DFT results

crystal & space group & case & theory & theoretical band gap [eV] & experimental value \\
\hline
CdO3Sn & Pnma & - & HSE06 hybrid DFT & 2.53 & band gap 3.0 eV (powder) \\
CaIn2Li2Y & P-3m1 & - & GGA-PBEsol & 0.00 & - \\
Os4IrCoSi2 & P-4m2 & - & HSE06 hybrid DFT & 0.00 & - \\
AlYZn & P6_3/mmc & fixed YZnSn cell & HISS & 0.00 & - \\
Ag8In3 & C2/m & +3.6% shear strain between [100] and [010] & r2SCAN meta-GGA & 0.00 & - \\
LiNaBi2Te4 & Imma & Imma order with 46% unlike pairs & evGW@r2SCAN & 1.86 & - \\
C3H6Se & P2_1/c & - & r2SCAN+D3(BJ) & 3.55 & - \\
Al2Ge2H12N2 & P2_1/c & - & HISS & 4.87 & - \\